GW (G0W0@LDA) run on WMoSe3Te (No. 156), -1.5% uniaxial strain along [1-100] (remark: doubtful) finished: computed band gap = 0.7 eV
HSE run on Y3ScIn2N6 (No. 47), +1% biaxial strain in the (001) plane finished: computed band gap = 1.3 eV
PBE0@PBE run on Ta3NbO10 (No. 6) finished: computed band gap = 4.3 eV
HSE run on HfSnS3Se (P3m1), +2.4% uniaxial strain along [1-100], other dimensions held finished: computed band gap = 1.2 eV
B3PW91 run on 1T-SnSe2, +1% uniaxial strain along [1-100] finished: computed band gap = 1.3 eV; vs expt.: unstrained SnSe2 (P-3m1): band gap 1.05 eV (approximate value)
SCAN run on ScBiSb2Se2Te4, nanosheet, +3% uniaxial strain along a shortest lattice vector finished: computed band gap = 0.9 eV
GW (G0W0@PBEsol) run on SnSSe (No. 164), -2.4% biaxial strain in the (0001) plane finished: computed band gap = 1.2 eV; vs expt.: SnSSe (alloy, P-3m1): band gap 1.59 eV (nanostructure, diffuse reflectance)
revTPSS run on Zr2CN (No. 166) finished: computed band gap = 0.0 eV
r²SCAN run on Hg2Mg4Se5Te (No. 156) finished: computed band gap = 0.2 eV
GGA-PBE run on double perovskite Ba2LuNbO6 finished: computed band gap = 3.0 eV
PBEsol0 run on GeSi3C3Sn (C2) (remark: doubtful: the k-points may have missed a band edge, or a crossing of bands) finished: computed band gap = 1.5 eV
GFN1-xTB (tight binding) run on SiGe (No. 12), +1.5% biaxial strain in the (100) plane finished: computed band gap = 0.3 eV; vs expt.: Si0.5Ge0.5 (alloy, amorphous): optical gap 1.45 eV (film, hydrogenated a-Si,Ge:H, about 50 at.% Ge, glow discharge, Tauc plot)
r²SCAN run on MgZn3O4 (No. 156), -1.6% biaxial strain in the (0001) plane finished: computed band gap = 1.7 eV; vs expt.: MgZn3O4 (alloy, P63mc): band gap 3.83 eV (film, optical absorption)
GGA-PBEsol run on InGa5P3As3 (No. 8), -0.75% biaxial strain in the (001) plane finished: computed band gap = 0.7 eV
PBE0@PBE run on InGa4P5 (No. 44), +3% uniaxial strain along [100] finished: computed band gap = 2.4 eV
HSEsol run on LaNbO4 (No. 115) finished: computed band gap = 2.7 eV; vs expt.: LaNbO4 (monoclinic fergusonite, C2/c): band gap 4.35 eV (powder, UV-vis diffuse reflectance)
GW (G0W0@LDA) run on CaO finished: computed band gap = 6.2 eV; vs expt.: band gap 7.0 eV (NaCl type, approximate value)
r2SCAN+rVV10 run on Ti2Ga2SnGe (No. 99) finished: computed band gap = 0.0 eV
revPBE+D3(BJ) run on InAlPAs (No. 25), -3% biaxial strain in the (001) plane finished: computed band gap = 1.0 eV
r2SCAN+rVV10 run on Sn2SiGeSe8 (No. 2), at 4 GPa finished: computed band gap = 0.0 eV
r2SCAN+rVV10 run on W2S3Te (Pmn21) finished: computed band gap = 0.4 eV
GGA-PBEsol run on TaSTe (No. 187) finished: computed band gap = 0.0 eV
GGA-PBEsol run on Cu3In2GaSe6 (No. 115), +1% biaxial strain in the (001) plane, other dimensions held finished: computed band gap = 0.0 eV
HSE06@PBE run on LiTaO3 (R-3c), +2% uniaxial strain along [0001] (remark: doubtful: the step to a band edge, which was taken from another method's bands, may not hold here) finished: computed band gap = 5.1 eV; vs expt.: unstrained LiTaO3 (R3c): band gap 4.7 eV
PW91 run on TlGaAlSb3 (No. 156) finished: computed band gap = 0.0 eV
HSE run on cubic perovskite BaTiO3 finished: computed band gap = 3.2 eV; vs expt.: band gap 3.41 eV (thermal gap from high-temperature equilibrium conductivity (above 600 C), conductivity minimum vs PO2)
RPBE run on rock salt SnSe finished: computed band gap = 0.0 eV; vs expt.: SnSe (orthorhombic, Pnma): band gap 0.9 eV
GGA-PBE run on WTiMoS6, nanosheet finished: computed band gap = 0.3 eV
GGA-PBE run on Li5PH2 (No. 123) finished: computed band gap = 0.7 eV
GGA-PBEsol run on Ga2AlAs3 (No. 44), +2% biaxial strain in the (001) plane finished: computed band gap = 0.6 eV
DFT-LDA run on In3GaAl2Sb6 (Cm), +1.6% biaxial strain in the (100) plane, other dimensions held finished: computed band gap = 0.0 eV
HSE06@PBE run on SnHfSiO6 (P2) finished: computed band gap = 5.1 eV